Simulation summary

Calculations on Fe3Co2Pd (Cmmm) with GGA-PBE yield a calculated band-gap energy of 0.0 eV.
With LDA, we obtain for monoclinic RbTaO₃ (C2/m) (+3.6% uniaxial strain along [010]) a calculated band-gap energy of 3.4 eV.
Calculations on Al4PAs2Sb (Pmm2) (+1% biaxial strain in the (001) plane) with LDA yield a calculated band-gap energy of 0.7 eV.
Calculations on HgF (I4/mmm) with HSE yield a calculated band-gap energy of 1.9 eV.
Experimentally, unstrained MgSiO3 (enstatite, Pbca) has a band gap of 8.8 eV (300 K, normal-incidence specular reflectance). Calculations on akimotoite (MgSiO₃) (R3̄) (+3% biaxial strain in the (0001) plane, other dimensions held) with GGA-PBE yield a calculated band-gap energy of 5.2 eV.
With HSE06@PBE, we obtain for Cd₅HgS₂Se₄ (P3m1) a calculated band-gap energy of 1.0 eV.
In the lab, BaTiO3 (Pm-3m) shows a band gap of 3.41 eV (thermal gap from high-temperature equilibrium conductivity (above 600 C), conductivity minimum vs PO2). With GW (G0W0@PBE), we obtain for cubic perovskite BaTiO₃ a calculated band-gap energy of 3.1 eV.
With vdW-DF-C09, we obtain for CaCdZnS₃ (P3m1) (+2% biaxial strain in the (0001) plane, other dimensions held) a calculated band-gap energy of 1.6 eV.
Calculations on Pb₃Zr₂O₇ (I4/mmm) (at 3 GPa) with HSE yield a calculated band-gap energy of 3.0 eV.
With PBE0@PBE, we obtain for Sr2HfSnO6 (P4/mmm) (at 10 GPa) a calculated band-gap energy of 5.9 eV.
With HSE, we obtain for AgCo₄InS₈ (F4̄3m) (at 4 GPa) a calculated band-gap energy of 1.4 eV.
With GGA-PBEsol, we obtain for In₄Ga₂P₃As₃ (Cm) (+2% uniaxial strain along [001], other dimensions held) (remark: doubtful: the gap is so narrow that the bands may be crossed or inverted) a calculated band-gap energy of 0.0 eV.
With optB88-vdW, we obtain for MnFePtCo₉ (P3m1) a calculated band-gap energy of 0.0 eV.
Experimentally, CsPbBr1.5Cl1.5 (alloy, Pnma) has a band gap of 2.6 eV (diffuse reflectance). Calculations on Cs2Pb2Cl3Br3 (Pmmm) with GGA-PBE yield a calculated band-gap energy of 1.4 eV.
Calculations on Cu6SeS5 (Cm) with WC yield a calculated band-gap energy of 0.0 eV.
With GLLB-SC, we obtain for ScInO3 (P63/mmc) a calculated band-gap energy of 4.2 eV.
With GGA-PBEsol, we obtain for ordered MoS₁.₂₅Se₀.₇₅ (P3m1) (+2.4% biaxial strain in the (0001) plane) a calculated band-gap energy of 0.2 eV.
Experiment gives Ga0.25Al0.75N (alloy, wurtzite, P63mc) a band gap of 5.25 eV (film, 300 K, deep-UV photoluminescence). Calculations on ordered Ga₀.₂₅Al₀.₇₅N (Pm) (Pm order with 33% unlike pairs) with HSE06@PBE yield a calculated band-gap energy of 4.6 eV.
Calculations on In4P3As (Amm2) with GGA-PBE (remark: doubtful: the gap is so narrow that the bands may be crossed or inverted) yield a calculated band-gap energy of 0.1 eV.
With HSEsol, we obtain for TiSiC₂ (P6₃mc) a calculated band-gap energy of 1.6 eV.
Calculations on InAlO₃ (R32) (R32 order with 12% unlike pairs) with HSEsol yield a calculated band-gap energy of 3.7 eV.
Experiment gives unstrained Mg3P2 (Ia-3) a band gap of 1.6 eV (approximate value). With GGA-PBEsol, we obtain for Mg₃P₂ (P3̄m1) (+1% biaxial strain in the (0001) plane) a calculated band-gap energy of 1.1 eV.
With GGA-PBE, we obtain for Sr2FeCoO6 (P4/mmm) a calculated band-gap energy of 0.0 eV.
Measurements on unstrained WSe2 (P63/mmc) find a band gap of 1.22 eV (indirect). Calculations on 2H-WSe₂ (-2% biaxial strain in the (0001) plane) with rVV10 yield a calculated band-gap energy of 1.0 eV.